PBE0@PBE predicts that Al3GaO6 in R3 has a calculated minimum direct band gap of 7.450 eV. In the lab, Al3GaO6 (alloy, R-3c) shows a band gap of 7.88 eV (film, XPS energy-loss onset).